Calculated properties

| compound | symmetry | case | functional | remark | result | observed |
|---|---|---|---|---|---|---|
| Cd4NaAs3 | R-3m | - | rVV10 | - | electronic density of states near the Fermi level (within about 0.2 eV) 0.042 states/eV per atom | - |
| ZnCu2 | I4/mmm | - | PBE | - | mass density 8.356 g/cm3; mean nearest-neighbour (NN) spacing 2.547 angstrom; unit cell dimension a 3.028 angstrom; lattice constant c 8.346 angstrom; mean Zn-site bond distance (CN = 14) 2.723 angstrom | - |
| ReSTe | R3m | - | LDA | without LO-TO splitting | highest phonon wavenumber at q = 0 (without LO–TO splitting) 385 cm^-1 | - |
| Co2Ti2GeSi | P-6 | - | PET-OMat-S (machine-learned potential) | - | elastic stiffness constant C44 106.4 GPa; Poisson's ratio (Voigt–Reuss–Hill average) 0.288; longitudinal sound speed in the polycrystalline material 6.595 km/s; transverse sound velocity v_t of the polycrystalline aggregate 3.598 km/s; elastic-constant Debye temperature T_D 503.4 K | - |
| LaAgO2 | I4_1/amd | - | PBE | - | calculated E_g (direct) 1.305 eV | - |
| NiFeO2 | C2/m | under uniaxial strain of -1% in the [010] direction | PBEsol | - | net magnetic moment μ 0.00 μ_B/atom | - |
| MgGeNP | P3m1 | +2% uniaxial strain along [11-20], other dimensions held | LAK | - | direction-averaged hole mass m_h (harmonic mean) 0.392 mₑ | - |
| cadmium(II) selenide (CdSe) | Fm-3m | - | PBEsol | - | mass density 7.150 g/cm3; mean nearest-neighbour (NN) spacing 2.811 angstrom; unit cell dimension a 5.623 angstrom; mean Se-site bond distance (CN = 6) 2.811 angstrom | CdSe (P63mc): density = 5.74 g/cm³ (300 K) |
| Ga2AlP2Sb | P3m1 | - | LDA | - | Voigt–Reuss–Hill shear modulus 41.67 GPa; isotropic Young's modulus in the Voigt–Reuss–Hill (VRH) scheme 105.3 GPa; elastic stiffness constant C11 134.0 GPa; elastic stiffness constant C12 49.68 GPa; elastic stiffness constant C13 36.39 GPa; elastic stiffness constant C33 153.9 GPa | - |
| dreyerite (bismuth vanadium tetraoxide) | - | (001) biaxial strain, ε_∥ = +2.4%, ε_⊥ = 0 | PBE | - | calculated band-gap energy 2.80 eV | - |
| ordered NiGe0.25Si0.75 | Pm | -1.2% (001) biaxial strain | LDA | - | V/N 11.6 Å^3/atom | - |
| cubic strontium titanium trioxide | Pm-3m | -4.5% (111) biaxial strain | GLLB-SC | - | direction-averaged hole mass m_h (harmonic mean) 1.543 mₑ | - |
| Cd2PI | P3m1 | (0001) biaxial strain, ε_∥ = -2.4%, ε_⊥ = 0 | LDA | - | lowest optical phonon frequency at Γ (imaginary shown as negative) 25.05 cm^-1 | - |
| PdPtRu2Si4 | Pm | - | PBE | - | mass density 8.963 g/cm3; mean nearest-neighbour (NN) spacing 2.427 angstrom; unit cell dimension a 5.612 angstrom; unit-cell edge length b 3.159 angstrom; lattice constant c 6.437 angstrom; ∠(a, c) of the conventional cell 90.10 ° | - |
| NbHf2TiO8 | P2 | under uniaxial strain of +1.5% in the [010] direction | vdW-DF-cx | - | net magnetic moment μ 0.06 μ_B/atom | - |
| SbPF10 | P-1 | - | PBE+D3(BJ) | - | calculated E_g (direct) 4.181 eV | - |
| GaInSc2O6 | R32 | R32 ordering, 0% unlike pairs | optB88-vdW | - | calculated band-gap energy 3.08 eV | - |
| Bi2SeTe2 | - | nanosheet | PBEsol | - | lowest optical phonon frequency at Γ (imaginary shown as negative) 38.80 cm^-1 | - |
| Ag4ScKO4 | I-4m2 | - | PBEsol | - | calculated band-gap energy 1.08 eV | - |
| ZnCa3O4 | R-3m | - | PBE | - | static dielectric constant ε_0 25.6 | - |
| AuNiPdSn | P3m1 | +2.4% biaxial strain in the (11-20) plane | PET-MAD-S 1.6 (machine-learned potential) | - | V/N 18.4 Å^3/atom | - |
| ζ′-GaAg2 | - | - | r2SCAN | - | formation energy -0.01 eV per atom | - |
| Al3Cu2 | P-3m1 | - | PBE | - | ρλ along the c-axis 13.18 10⁻¹⁶ Ω m² | - |
| Ge2SbInTe5 | P3m1 | P3m1 ordering, 30% unlike pairs | r2SCAN | doubtful: it includes the strain energy of another functional's geometry | formation energy -0.14 eV per atom | - |
| GaInPSb | P3m1 | - | PBE | - | unit cell dimension a 4.267 angstrom; lattice constant c 7.162 angstrom; mass density 4.958 g/cm3; mean nearest-neighbour (NN) spacing 2.591 angstrom | - |
| Ti4CuLiS8 | F-43m | - | PBE | doubtful | electronic density of states near the Fermi level (within about 0.4 eV) 0.493 states/eV per atom | - |
| CrTiCSi | R3m | - | LDA | doubtful: it includes the strain energy of another functional's geometry | formation energy -0.47 eV per atom | - |
| L12 GaPt3 | - | - | PBE | - | formation energy -0.44 eV per atom | formation enthalpy = -165 kJ/mol (powder, direct synthesis calorimetry at 1373 K) |
| MgSnN2 | P3m1 | on the lattice of MgGeN2 | LDA | - | calculated band-gap energy 0.42 eV | unstrained MgSnN2 (alloy, Fm-3m): band gap = 2.3 eV |
| MgPbO2 | P4mm | - | rev-vdW-DF2 | - | electron band mass 0.65 mₑ | - |
| Cd2Hg2S3Se | P3m1 | - | r2SCAN | - | unit cell dimension a 4.225 angstrom; lattice constant c 13.79 angstrom; mass density 6.238 g/cm3; mean nearest-neighbour (NN) spacing 2.574 angstrom; minimum first-shell coordination distance d_min of S 2.558 angstrom; d_max from S to its first coordination shell 2.582 angstrom | - |
| zinc(II) sulfate (ZnSO4) | Pnma | - | PBEsol | doubtful: the cell may not be fully relaxed | unit cell dimension a 8.617 angstrom; lattice constant c 4.771 angstrom; mass density 3.906 g/cm3 | a = 8.588, b = 6.74, c = 4.77 Å (298 K, X-ray powder diffraction, on the paper's own axes), density = 3.883 g/cm³ (zinkosite, 298 K) |